Computed values

tetragonal TcTi2 (P4/mmm, No. 123) by r2SCAN meta-GGA -> E_form -0.36 eV/atom
orthorhombic BaCu2O3 (Pmma, No. 51) by r2SCAN+rVV10 -> E_form -1.52 eV/atom
CuCrO2 (R-3m) by r2SCAN+U -> E_form -1.75 eV/atom; vs experiment: formation enthalpy = -670.8 kJ/mol (delafossite 3R, powder, 298 K, third-law analysis of literature emf data with measured heat capacity)
Ca2BeP2 (Ibam) by DFT (PBE) -> E_form -1.01 eV/atom
orthorhombic CrCs4PtSe4 (Pmmn, No. 59) by DFT (PBE) -> E_form -0.85 eV/atom
spinel Co2O4Ti (Fd-3m, No. 227) by r2SCAN+U -> E_form -2.13 eV/atom; vs experiment: formation enthalpy = -1447 kJ/mol (298 K)
monoclinic O4Pb5S (P21/m, No. 11) by r2SCAN+rVV10 -> E_form -1.13 eV/atom
triclinic Ag3Au5S4 (P-1, No. 2) by r2SCAN+rVV10 -> E_form -0.07 eV/atom
BaCdAu2(CN)6 (P1) by DFT (PBEsol) -> E_form 0.16 eV/atom
cubic Co2SbSc (Fm-3m, No. 225) by DFT (PBE) -> E_form -0.40 eV/atom
tetragonal AsLiMn (P4/nmm, No. 129) by r2SCAN meta-GGA -> E_form -0.71 eV/atom
monoclinic EuNa4Si2Te6 (C2/m, No. 12) by DFT (PBE) -> E_form -0.77 eV/atom